First-principles data

compound, space group, case, theory, remark, calculated Eg (direct) [eV], experiment
AgCdGaTe3, Cm, -, rMS-RPBEl, doubtful: the gap is so narrow that the bands may be crossed or inverted, 0.046, -
baryte (BaSO4), -, "(0 0 1) surface plane, d_slab = 7.1 Å", r2SCAN+D3(BJ)-ATM, -, 6.102, -
RhTeCl, #12, "nanosheet, 1 ML", optB88-vdW, -, 1.141, "bulk RhTeCl (C2/m): band gap = 0.7 eV (295 K, transmission EELS excitation onset)"
Cs2HgSnTe4 (1 0 0) surface, #121, d_slab = 9.0 Å, LDA, -, 1.297, -